First-principles data

At the r2SCAN level, Ni at an interstitial site (Niᵢ) in HfZr₅N₅ (C2/m, #12) shows an interstitial nickel binding energy of -1.17 eV, a relaxation volume of one Ni interstitial of 9.8 Å³ and a change in the cell's net magnetic moment due to a single nickel interstitial of 0.00 μB.

According to r2SCAN, TiO(SO4) (Pna21) has an average volume per atom of 13 Å3/atom. When TiO(SO4) (Pnma) is measured, the volume is 12.95 Å³/atom (298 K, diffraction).

At the r²SCAN+rVV10 level, P4S7 (P21/c) shows an average volume per atom of 24 Å3/atom.

According to r²SCAN+rVV10, NiPTe₃ (C2/m, #12) has an average volume per atom of 27 Å3/atom.

According to r2SCAN, Mg₃InGaO₆ (R3m, #160) has a lowest E_f (antisite pair) of -0.64 eV.

At the r2SCAN level, CsBS₂ (Immm, #71) shows a net spin moment of 0.0 μB/atom.

According to r2SCAN, Th2HgC (R3m) has a ρ of 11.57 g cm⁻³, an energy above the convex hull of competing phases of -2 meV atom⁻¹, an atomization energy per atom of 5.40 eV atom⁻¹ and a DOS(E_F) of 0.40 per eV per atom.

At the r2SCAN level, TbCu₃Te₃ (R3̄, #148) shows a shear elastic modulus of 12 GPa and a tensile modulus of 33 GPa.

According to r2SCAN, the (011) facet of Hf₃AlN (Cmcm, #63) has a γ_surf of 2.2 J/m^2.

According to r2SCAN, the (100) facet of CrGeO₂ (R3̄m, #166) has a vacuum work function of 4.0 eV.

According to r2SCAN, the (102) facet of La₂Pd₃Cd (Pmc2₁, #26) has a γ_surf of 0.9 J/m^2.

At the r2SCAN level, a neutral O vacancy in La4MgTi3O12 (P-1) (O-rich) shows a defect formation energy of 6.3 eV.